| crystal | space group | case | theory | remark | volume [Å³/atom] | experimental value |
|---|---|---|---|---|---|---|
| B₂S₃ | Cmc2₁ | uniaxially strained by +0.5% along [100] | r²SCAN | - | 14.4 | unstrained B2S3 (P21/c): volume = 20.04 Å³/atom (diffraction) |
| Ba₂HfS₂Se₂ | I4/mmm | biaxial ε_∥ = +2.4%, (001) plane | rVV10+SOC | - | 30.3 | - |
| Ba₂In₂O₅ | I4̄2m | - | MACE-MPA-0 (machine-learned potential) | - | 18.2 | Ba2In2O5 (Ima2): volume = 16.97 Å³/atom (diffraction) |
| Ta₂AlB | P6₃/mmc | - | LDA | - | 14.5 | - |
| SrAg2Si2 | I4/mmm | - | r²SCAN | - | 20.2 | volume = 20.11 Å³/atom (diffraction) |
| Mn5Fe | P-62m | - | HSE | - | 10.0 | - |
| AgCuIn2SeS3 | P1 | - | MACE-MPA-0 (machine-learned potential) | - | 24.4 | - |
| Sc₂PN | P4/mmm | at 3 gigapascals | GGA-PBEsol | - | 14.5 | - |
| Hf₅InPt₄ | C2/m | - | r²SCAN | - | 21.1 | - |
| TlOCl | Pmmn | - | rev-vdW-DF2 | - | 21.4 | - |
| HfTi₃Se₈ | P1 | - | SevenNet-0+D3(BJ) (machine-learned potential) | doubtful: it relaxed to a cell whose proportions differ from the given one's by over 8% | 20.3 | - |
| Ca₄N₂ClI | R3̄m | - | r²SCAN | - | 20.8 | - |
| chalcopyrite AgGaS₂ | - | uniaxially strained by +0.75% along [001] | HSE | - | 21.8 | unstrained AgGaS2 (I-42d): volume = 21.30 Å³/atom (diffraction) |
| Ba₄As₂HBr | R3̄m | - | PET-OMAD-S (machine-learned potential) | - | 34.3 | - |
| Ga₃AlSb₃As | Cm | - | GGA-PBEsol | - | 27.1 | - |
| Ba2SrLa3Ca6 | I4mm | - | optB88-vdW | doubtful: it relaxed to a cell whose proportions differ from the given one's by over 8% | 41.3 | - |
| Mg₂Zn₃Te₅ | I4̄m2 | - | r2SCAN+D4 | - | 30.2 | - |
| FeRh₃Ga₂ | P4/mmm | - | HSE | - | 13.5 | - |
| CoNiB₂ | Amm2 | at 8 gigapascals | HSE12s | - | 7.4 | - |
| Cu₂In | P4/nmm | - | r²SCAN | - | 15.5 | - |
| NbMo₄ | Fmmm | - | PET-OMat-S (machine-learned potential) | - | 16.3 | - |
| Cd₂SeTe | Pmmn | - | r²SCAN | - | 25.6 | - |
| NaLuS₂ | R3̄m | biaxial ε_∥ = +3%, (0001) plane | GGA-PBEsol | - | 22.0 | unstrained NaLuS2 (R-3m): volume = 21.69 Å³/atom (300 K, diffraction) |
| MgAuAgIn | F4̄3m | - | AM05 | - | 18.2 | - |